{"compound": "Cs7KTl4Mn4Br12Cl12", "space_group": "C2", "method": "r²SCAN+rVV10", "cell volume per atom [Å^3/atom]": 32}
{"compound": "RaSnWO6", "space_group": "P6_3/mmc", "method": "DFT (r2SCAN)", "cell volume per atom [Å^3/atom]": 14}
{"compound": "AlVO(BO3)", "space_group": "Pnma", "method": "r²SCAN+U", "cell volume per atom [Å^3/atom]": 9}
{"compound": "GeS3", "space_group": "P1", "method": "r²SCAN+rVV10", "cell volume per atom [Å^3/atom]": 26}
{"compound": "Cu2SnTaTe5", "space_group": "P21/m", "method": "r²SCAN+rVV10", "cell volume per atom [Å^3/atom]": 27}
{"compound": "LiHoCdP2", "space_group": "P2/m", "method": "DFT (r2SCAN)", "cell volume per atom [Å^3/atom]": 20}
{"compound": "V5Mn2Zn3", "space_group": "C2/m", "system": "no spin", "method": "DFT (r2SCAN)", "cell volume per atom [Å^3/atom]": 13}
{"compound": "Cs4AuInSn3", "space_group": "Cc", "method": "DFT (r2SCAN)", "cell volume per atom [Å^3/atom]": 44}
{"compound": "NaGa3Si2N6", "space_group": "P31m", "method": "DFT (r2SCAN)", "cell volume per atom [Å^3/atom]": 11}
{"compound": "germanium(IV) oxide", "space_group": "I-42d", "method": "DFT (r2SCAN)", "cell volume per atom [Å^3/atom]": 16, "experimental value": "GeO2 (P42/mnm): volume 9.21 Å³/atom (diffraction)"}
{"compound": "GaAlS3", "space_group": "Cc", "method": "DFT (r2SCAN)", "cell volume per atom [Å^3/atom]": 22}
{"compound": "Cr3Zn2N", "space_group": "P4_132", "method": "DFT-PBEsol", "cell volume per atom [Å^3/atom]": 11}
{"compound": "1T-palladium disulfide", "system": "no spin", "method": "r²SCAN+rVV10", "cell volume per atom [Å^3/atom]": 18, "experimental value": "PdS2 (Pbca): volume 18.99 Å³/atom (diffraction)"}
{"compound": "Ni2Pd3", "space_group": "I4/mmm", "method": "DFT (r2SCAN)", "cell volume per atom [Å^3/atom]": 13}
{"compound": "Al(AsF6)F2", "space_group": "C2/m", "method": "DFT (r2SCAN)", "cell volume per atom [Å^3/atom]": 13}
{"compound": "Mg2Ga2O3", "space_group": "P-3m1", "method": "DFT (r2SCAN)", "cell volume per atom [Å^3/atom]": 12}